Formula & Space group & System & Method & Result & experimental value \\
\hline
fct CoPt & - & - & r²SCAN & length of lattice vector a 2.673 Å; cell length c 3.735 Å & a = 2.691, c = 3.684 Å (diffraction) \\
ordered IrIn0.2Ga0.8 & P4/mmm, #123 & - & r²SCAN & length of lattice vector a 2.993 Å; cell length c 16.13 Å; mass per unit volume 15.57 g cm⁻³; average nearest-neighbor distance 2.613 Å; min. internuclear distance 2.564 Å & - \\
Mg2ZrTi & - & (110) film, about 8 Å thick & GGA-PBEsol & length of lattice vector a 4.193 Å; lattice parameter b 9.444 Å; average nearest-neighbor distance 2.889 Å; height difference Δz between the highest and lowest atoms 6.610 Å & - \\
γ-WO3 & - & Lu_{W} defect (site 2 of 2), 1/8 substitution & r²SCAN & length of lattice vector a 7.725 Å; lattice parameter b 7.796 Å; cell length c 10.78 Å; average distance from the dopant site to its 6 nearest neighbors 2.142 Å; volumetric strain based on volume per atom 6.456 % & - \\
MgSiO3 post-perovskite & - & Ru_{Mg} defect, 1/12 substitution & HSE & length of lattice vector a 2.677 Å; lattice parameter b 9.169 Å; cell length c 6.680 Å; average distance from the dopant site to its 8 nearest neighbors 2.278 Å; volumetric strain based on volume per atom 1.358 % & - \\
Y4PdAg2Ga & R-3m & - & r²SCAN & length of lattice vector a 5.059 Å; cell length c 24.82 Å & - \\
Fe3Ni5 & R3m & Al substituting for Ni (site 1 of 5), 20% Al & GGA-PBEsol & length of lattice vector a 2.502 Å; cell length c 48.34 Å; average distance from the dopant site to its 12 nearest neighbors 2.507 Å; volumetric strain based on volume per atom 2.267 % & - \\
FeIr6Pt & P4/mmm, #123 & Ag_{Ir} defect (next to 2 Fe, 8 Ir and 2 Pt), 1/24 substitution & r²SCAN & length of lattice vector a 3.850 Å; cell length c 7.669 Å; average distance from the dopant site to its 12 nearest neighbors 2.757 Å; volumetric strain based on volume per atom 0.522 % & - \\
InGa3Te2Se2 & P3m1, #156 & - & r2SCAN+D3(BJ) & length of lattice vector a 3.981 Å; cell length c 33.43 Å & - \\
Ge4Si11C & Pm & - & r²SCAN & length of lattice vector a 6.576 Å; lattice parameter b 3.799 Å; cell length c 12.58 Å & - \\
Ta3WS7Se & Cm, #8 & - & r2SCAN+D3(BJ) & length of lattice vector a 5.715 Å; lattice parameter b 3.300 Å; cell length c 24.63 Å & - \\
In4GeS3 & Pmmn, #59 & - & r²SCAN & length of lattice vector a 5.595 Å; lattice parameter b 8.777 Å; cell length c 8.534 Å & - \\
CoSn2 & I4/mcm & - & r²SCAN & length of lattice vector a 6.309 Å; cell length c 5.440 Å; mass per unit volume 9.089 g cm⁻³; average nearest-neighbor distance 2.716 Å; Sn–neighbour distance averaged over the 15 closest atoms 3.140 Å & a = 6.36 Å (tI12) \\
fluorite-type PtAl2 & - & Cr_{Pt} defect, 1/8 substitution & r²SCAN & length of lattice vector a 5.937 Å; average distance from the dopant site to its 8 nearest neighbors 2.676 Å; volumetric strain based on volume per atom 1.649 % & - \\
TaB & Cmcm, #63 & Ti_{Ta} defect, 1/14 substitution & r²SCAN & length of lattice vector a 3.272 Å; lattice parameter b 8.677 Å; cell length c 3.149 Å; average distance from the dopant site to its 7 nearest neighbors 2.407 Å; volumetric strain based on volume per atom -0.486 % & - \\
Ca5MgS6 & C2/m, #12 & - & r²SCAN & length of lattice vector a 6.885 Å; lattice parameter b 11.93 Å; cell length c 6.882 Å & - \\
VSiTe & P4/nmm, #129 & - & r2SCAN+D3(BJ) & length of lattice vector a 3.429 Å; cell length c 9.575 Å & - \\
Mg2Sc2Co & I4/mmm, #139 & - & GGA-PBEsol & length of lattice vector a 3.114 Å; cell length c 20.16 Å; mass per unit volume 3.354 g cm⁻³; average nearest-neighbor distance 2.845 Å; Co–neighbour distance averaged over the 8 closest atoms 2.666 Å & - \\
BaCu2HfSe4 & I222, #23 & - & HSE & length of lattice vector a 6.480 Å; lattice parameter b 7.896 Å; cell length c 8.603 Å; mass per unit volume 5.726 g cm⁻³; average nearest-neighbor distance 2.486 Å; min. internuclear distance 2.320 Å & - \\
ordered CdS0.2Se0.8 & I-4m2, #119 & Ga_{Cd} defect (site 2 of 3), 1/15 substitution & r²SCAN & length of lattice vector a 4.300 Å; cell length c 30.35 Å; average distance from the dopant site to its 4 nearest neighbors 2.485 Å; volumetric strain based on volume per atom -0.205 % & - \\
Ti2MoBi & P4/mmm, #123 & Mn_{Ti} defect, 1/16 substitution & GGA-PBEsol & length of lattice vector a 3.428 Å; cell length c 5.982 Å; average distance from the dopant site to its 14 nearest neighbors 3.030 Å; volumetric strain based on volume per atom -0.303 % & - \\
La3SeO3 & R-3 & N substituting for O, 4.17% N & r²SCAN & length of lattice vector a 7.054 Å; cell length c 21.52 Å; average distance from the dopant site to its 4 nearest neighbors 2.387 Å; volumetric strain based on volume per atom 0.574 % & - \\
TiTaNb3 & C2/m, #12 & - & r²SCAN & length of lattice vector a 13.93 Å; lattice parameter b 4.616 Å; cell length c 5.768 Å; mass per unit volume 9.453 g cm⁻³; average nearest-neighbor distance 2.811 Å; conventional unit cell angle β 106.0 deg & - \\
Ti3AgS6 & P-31c, #163 & Se_{S} defect, 1/24 substitution & r²SCAN & length of lattice vector a 5.962 Å; cell length c 12.80 Å; average distance from the dopant site to its 4 nearest neighbors 2.627 Å; volumetric strain based on volume per atom 0.539 % & - \\